With SevenNet-l3i5 (machine-learned potential), we obtain for Au3Ag5 (space group Pm) (remark: without LO-TO splitting) a highest phonon wavenumber at q = 0 (without LO–TO splitting) of 149 cm⁻¹.

With LDA, we obtain for rock-salt ZrN (space group Fm-3m) a bulk modulus of 284 GPa. As measured, ZrN (Fm-3m) has a bulk modulus of 249 GPa (cubic rocksalt).

With LDA, we obtain for Sc2Ge2Te5 (space group P-3m1) (-0.5% biaxial strain in the (11-20) plane) (remark: doubtful) an effective mass of electrons of 0.42 m_e.

With PBE+D3+SOC, we obtain for elpasolite Cs2KInF6 (space group Fm-3m) a computed lowest direct bandgap of 5.498 eV.

With LDA, we obtain for SnS2 (space group P63/mmc) (remark: doubtful) a D(E) averaged from about 0.2 eV below to about 0.2 eV above EF of 0.208 states/eV per atom.

Calculations on SiGe (space group P63/mmc) with PET-OMat-S (machine-learned potential) yield an average volume per atom of 18.4 Å³ per atom.

Calculations on Au2AgSb (space group P-6m2) with PBE yield an average volume per atom of 20.3 Å³ per atom.

With PET-OMat-S (machine-learned potential), we obtain for NiCuAl2 (space group R3m) (remark: without LO-TO splitting) a highest phonon wavenumber at q = 0 (without LO–TO splitting) of 371 cm⁻¹.

With PET-MAD-S 1.6 (machine-learned potential), we obtain for ordered ZnS0.5Se0.5 (space group P63mc) (remark: without LO-TO splitting) a highest phonon wavenumber at q = 0 (without LO–TO splitting) of 322 cm⁻¹.

Calculations on CoPtSSe (space group P-6m2) with MACE-MPA-0 (machine-learned potential) (remark: not the ground state) yield an average volume per atom of 15.9 Å³ per atom.

With rev-vdW-DF2, we obtain for 2H-WS2 (space group P63/mmc) a directional harmonic mean hole mass ⟨1/mh*⟩⁻¹ of 0.665 m_e, a GH of 45.19 GPa, a VRH Young's modulus of 109.8 GPa, an elastic constant C11 of 253.1 GPa and an elastic constant C12 of 57.07 GPa. Experiment gives WS2 (P63/mmc) a Young's modulus of 302.4 GPa (monolayer). Experiment gives WS2 (single layer, P63/mmc) a hole mass of 0.4 m_e (monolayer, film, 110 K, ARPES).

With MACE-MPA-0 (machine-learned potential), we obtain for ordered Mg0.5Zn0.5O (space group R-3m) a lowest ω_opt(Γ) (< 0 if imaginary) of 152.2 cm⁻¹.

With PET-OMat-S (machine-learned potential), we obtain for Au5CoSn2 (space group Pmm2) (external pressure of 2.5 GPa) an average volume per atom of 18.2 Å³ per atom.

Calculations on ZnP4 (space group P21/c) with SevenNet-l3i5 (machine-learned potential) yield a bulk modulus of 63 GPa.

Calculations on TiSiC2 (space group P3m1) (-1.2% (0001) biaxial strain) with RPBE (remark: doubtful) yield a directional harmonic mean hole mass ⟨1/mh*⟩⁻¹ of 0.905 m_e.

With PBE, we obtain for BaMnSb2 (space group I4/mmm) (remark: doubtful: it includes the strain energy of another functional's geometry) an E_form of -0.54 eV/atom.

Calculations on Ge3Si (space group P3m1) (-2.4% uniaxial strain along [1-100]) with PBEsol yield a unit-cell edge length a of 3.896 angstrom, a c of 13.09 angstrom, a mass density of 4.673 g/cm3, a mean distance to the closest neighbouring atom of 2.405 angstrom, a min. Ge–1NN distance of 2.393 angstrom and a distance from Ge to its farthest first-shell neighbor of 2.467 angstrom.

Calculations on a nanosheet of ScFeCl6 (under an in-plane biaxial strain of +1%) with PBE yield a maximum site-projected spin moment of 3.846 μ_B, an elastic strain energy of 0.869 meV atom⁻¹ and a mean in-plane 2D stress (positive = tensile) of 0.321 N/m.

With PBEsol, we obtain for cubic diamond (C) an average volume per atom of 5.6 Å³ per atom. In experiments on it, the volume is 5.67 Å³/atom (diffraction).

Calculations on Co3Cu3Sn2 (space group Pmm2) with SevenNet-0 (machine-learned potential) yield a bulk modulus of 129 GPa.

With PET-MAD-S 1.6 (machine-learned potential), we obtain for PtNi3Si4 (space group Pm) ((001) in-plane biaxial strain of +1.5%, no out-of-plane cell relaxation) an elastic strain energy of 6.693 meV atom⁻¹ and a mean in-plane stress σ∥ (positive = tensile) of 5.405 GPa.

With GFN1-xTB (tight binding), we obtain for Ga6N5P (space group Cm) (+4.5% biaxial strain in the (001) plane) an elastic strain energy of 26.17 meV atom⁻¹ and a mean in-plane stress σ∥ (positive = tensile) of 6.065 GPa.

Calculations on TaAs (space group P63/mmc) with PBEsol yield an average volume per atom of 17.0 Å³ per atom.

Calculations on BaRbFe4As4 (space group Cmmm) with PBE yield a mass density of 6.156 g/cm3, a mean distance to the closest neighbouring atom of 2.547 angstrom, a unit-cell edge length a of 5.452 angstrom, a b-axis lattice constant of 13.53 angstrom, a c of 5.454 angstrom and a ⟨dNN⟩ (Ba site, 12-fold coordination) of 3.571 angstrom.